Simulation summary

1. A15 Mo3Ga: BLYP electronic DOS in a window of about ±0.2 eV centered on the Fermi energy 0.517 states/eV per atom
2. rocksalt barium oxide (Fm-3m): GW (G₀W₀@PBEsol) theoretical Eg^dir 3.220 eV [expt.: smallest direct gap = 3.98 eV (NaCl type, single crystal, 2 K, direct gap at X point)]
3. wurtzite boron phosphide: r²SCAN theoretical energy gap 1.21 eV [expt.: BP (zinc blende, F-43m): band gap = 2.0 eV]
4. ScGaN2 (R-3m), +2% biaxial strain in the (0001) plane, other dimensions held: PBEsol elastic strain energy 13.59 meV per atom, ⟨σ∥⟩ (tension positive) 10.30 GPa
5. CaMg2As2 (P-3m1), on the lattice of CaMg2Sb2: PBEsol electron band mass 0.07 mₑ
6. zincblende indium phosphide (F-43m): LDA electron band mass 0.03 mₑ [expt.: electron mass = 0.08 m_e (cubic)]
7. trigonal Al3 N1 P2 (P3m1): LDA G_VRH 49.96 GPa, polycrystalline Young's modulus (Hill) 129.6 GPa, elastic tensor component C11 170.0 GPa, elastic tensor component C12 69.82 GPa, elastic tensor component C13 61.88 GPa, elastic tensor component C33 241.9 GPa
8. cubic zinc selenide, -0.8% biaxial strain in the (001) plane: GW (G₀W₀@PBE) theoretical Eg^dir 2.396 eV [expt.: unstrained ZnSe (F-43m): band gap = 2.7 eV (bulk)]
9. trigonal Al2 Ge2 La1 (P-3m1): r²SCAN V/N 22.5 Å³ per atom [expt.: volume = 22.43 Å³/atom (diffraction)]
10. rocksalt rubidium iodide: PBEsol Poisson's ratio (Voigt–Reuss–Hill average) 0.294, polycrystalline longitudinal sound velocity 2.229 km/s, S-wave velocity of the polycrystalline material 1.204 km/s, Debye temperature derived from elastic moduli 109.6 K [expt.: Poisson's ratio = 0.303 (isotropic average of measured elastic constants), longitudinal speed of sound = 2.24 km/s (298 K), transverse speed of sound = 1.198 km/s (298 K), Debye temperature = 103 K (from elastic constants)]
11. rhombohedral C2 Hf1 Si1 (R3m), +2.4% biaxial strain in the (0001) plane, other dimensions held: PBEsol elastic strain energy 17.27 meV per atom, ⟨σ∥⟩ (tension positive) 8.494 GPa
12. hexagonal Hg2 La1 (P6/mmm): PBEsol electronic DOS in a window of about ±0.2 eV centered on the Fermi energy 0.696 states/eV per atom, average band velocity magnitude at EF 5.545 10⁵ m/s, G_VRH 28.62 GPa, polycrystalline Young's modulus (Hill) 74.34 GPa, elastic tensor component C11 137.7 GPa, elastic tensor component C12 54.29 GPa
13. ecandrewsite (zinc metatitanate): PBEsol V/N 10.3 Å³ per atom
14. trigonal ordered Mg0.5Cd0.5S (P3m1), +1.5% uniaxial strain along [0001]: PBE0@PBE theoretical energy gap 3.64 eV
15. cubic Hg1 Lu1 Sn1 (F-43m): LDA heat of formation -0.33 eV atom⁻¹
16. hexagonal Ga2 Y1 (P6/mmm), +3.6% biaxial strain in the (0001) plane, other dimensions held: PBE theoretical energy gap 0.00 eV [expt.: unstrained Ga2 Y1 (C32, P6/mmm): band gap = 0 eV (a metal, no gap)]